First-principles data

Calculations on GeSb2S2Te2 (space group Imm2, no. 44) with PBE yield a lattice parameter a of 5.657 Å, a b of 6.039 Å, a c-axis length of 11.87 Å, a volumetric mass density of 5.207 g/cc and an average distance from each atom to its closest neighbor of 2.611 Å.

With PBE, we obtain for Zn2GeSiN4 (space group Pc) (+0.5% biaxial strain in the (100) plane) a hole conductivity effective mass (directional harmonic mean) of 0.698 m_e, a strain energy per atom of 0.523 meV atom⁻¹ and a mean biaxial stress (tension positive) of 1.992 GPa.

With LDA, we obtain for WCrO6 (space group P4mm, no. 99) an enthalpy of formation of -2.10 eV per atom.

With r2SCAN, we obtain for a two-dimensional (2D) nanosheet of HfSnS4 a CBM depth below vacuum of 6.21 eV.

Calculations on ordered Zr0.25Ti0.75O2 (space group C222, no. 21) ([100]–[010] shear strain: +2.4%) with PET-OMat-S+D3(BJ) (machine-learned potential) yield a strain energy per atom of 0.689 meV atom⁻¹ and a shear stress σs of 0.711 GPa.

With PBE, we obtain for PtCd3Se3Te (space group P4/mmm, no. 123) (remark: doubtful) a near-Fermi-level density of states (DOS, window half-width ≈ 0.2 eV) of 0.273 states/eV per atom.

Calculations on Ge7Si5 (space group R3, no. 146) with PBEsol (remark: doubtful: the gap is so narrow that the bands may be inverted) yield an effective mass of electrons of 0.26 m_e.

With r2SCAN, we obtain for Ni3PtSi4 (space group Pm, no. 6) (-2.4% [001] uniaxial strain) a distance from Si to its farthest first-shell neighbor of 2.777 Å and an average lateral strain of 0.773 %.

In experiments on ZrRuP (P-62m), a = 6.459, c = 3.778 Å (powder X-ray diffraction). With PBEsol, we obtain for hexagonal ZrRuP a volumetric mass density of 8.291 g/cc, an average distance from each atom to its closest neighbor of 2.527 Å, a lattice parameter a of 6.410 Å, a c-axis length of 3.770 Å and an average nearest-neighbor distance at the 15-coordinate Zr site of 2.968 Å.

With PET-OMAD-S (machine-learned potential), we obtain for SrHfC3N6 (space group R3, no. 146) an enthalpy of formation of -0.71 eV per atom.

Calculations on SrPbTi2O6 (space group P4mm, no. 99) with PBE yield a hole conductivity effective mass (directional harmonic mean) of 0.527 m_e, a G_VRH of 43.05 GPa, an E_VRH of 107.9 GPa, a C11 of 271.9 GPa and a C12 of 71.34 GPa.

With PBE+D4, we obtain for NaSrIn3P4 (space group P-43m) a hole conductivity effective mass (directional harmonic mean) of 0.175 m_e, a G_VRH of 11.66 GPa, an E_VRH of 32.33 GPa, a C11 of 68.90 GPa and a C12 of 36.63 GPa.

Calculations on Cd2SeTe (space group P-4m2) (+3% biaxial strain in the (001) plane, other dimensions held) with Stillinger-Weber (force field) yield a lowest optical-branch frequency at the BZ center (negative for an imaginary mode) of 86.79 cm^-1.

With PBEsol, we obtain for AlSb (space group F-43m, no. 216) ((111)-plane biaxial strain: +3%, cell clamped out of plane) a lowest optical-branch frequency at the BZ center (negative for an imaginary mode) of 288.3 cm^-1.

With PBE+D3(BJ), we obtain for ordered MoSe1.5Te0.5 (space group P-3m1, no. 164) (remark: without LO-TO splitting) a highest-frequency Γ mode without LO–TO splitting of 344 cm^-1.

With PBE, we obtain for ordered In0.5Al0.5Sb0.75As0.25 (space group R3m, no. 160) (remark: without LO-TO splitting) a highest-frequency Γ mode without LO–TO splitting of 336 cm^-1.

Calculations on ordered Cs0.5Li0.5S (space group P3m1, no. 156) with PBE yield an enthalpy of formation of -0.72 eV per atom.

Calculations on ordered Sn0.25Ge0.75O2 (space group Cmmm, no. 65) (-3% [001] uniaxial strain) with PBE (remark: doubtful) yield a static dielectric constant ε0 of 17.6.

Calculations on NbSn2S3Se3 (space group P3m1) (-4.5% biaxial strain in the (0001) plane) with LDA (remark: doubtful: it includes the strain energy of another functional's geometry) yield a strain energy per atom of 35.23 meV atom⁻¹.

Calculations on MnCoPt6 (space group P4/mmm, no. 123) with PET-OMat-S (machine-learned potential) yield a C44 of 97.85 GPa, a Poisson's ratio νH in the Hill approximation of 0.335, an aggregate compressional wave velocity VP of 4.107 km s⁻¹, an isotropic aggregate VS of 2.044 km s⁻¹ and a ΘD (elastic) of 277.5 K.

Calculations on Nb4TiN5 (space group I4/mmm, no. 139) with r²SCAN+D3(BJ) (remark: doubtful) yield a near-Fermi-level density of states (DOS, window half-width ≈ 0.2 eV) of 0.416 states/eV per atom.

In experiments on BaZr0.5Ti0.5O3 (alloy, Pm-3m) at ambient pressure, the band gap is 3.3 eV (diffuse reflectance). Calculations on ordered BaZr0.5Ti0.5O3 (space group Fm-3m, no. 225) (at 20 GPa) with SCAN yield a theoretical band gap Eg of 3.05 eV.

Calculations on ordered Ta0.5Nb0.5TiAl6 (space group Pmmm, no. 47) with r2SCAN yield a mean atomic volume of 15.7 Å^3/atom.

With PBE, we obtain for YCrFe11 (space group Imm2) a mean atomic volume of 12.8 Å^3/atom.

Calculations on Al2BiAs (space group P-4m2, no. 115) with LDA yield a bulk modulus of 57 GPa.

With PBE+D3(BJ), we obtain for BiTeCl (space group P63mc) (-0.8% biaxial strain in the (0001) plane) (remark: without LO-TO splitting) a highest-frequency Γ mode without LO–TO splitting of 197 cm^-1.

Calculations on anatase TiO2 (biaxially strained by +0.8% in the (100) plane) with GFN1-xTB (tight binding) yield a strain energy per atom of 0.451 meV atom⁻¹ and a mean biaxial stress (tension positive) of 0.884 GPa.

Calculations on Pb3ZrTi2O9 (space group Pmm2, no. 25) (-0.75% [100] uniaxial strain) with PBEsol (remark: doubtful) yield a hole conductivity effective mass (directional harmonic mean) of 0.510 m_e.

With MACE-MPA-0+D3(BJ) (machine-learned potential), we obtain for In3GaAs2P2 (space group P-4m2) a bulk modulus of 66 GPa.

Calculations on Pt8PI (space group P-4, no. 81) with r2SCAN yield a theoretical band gap Eg of 0.00 eV.

Calculations on ordered Sn0.2Si0.3Ge0.5 (space group R3m, no. 160) (biaxially strained by -2.25% in the (11-20) plane) with PET-OMat-S (machine-learned potential) yield a mean atomic volume of 24.2 Å^3/atom.

With PBE, we obtain for Al2PBr (space group P4/mmm, no. 123) an enthalpy of formation of 0.16 eV per atom.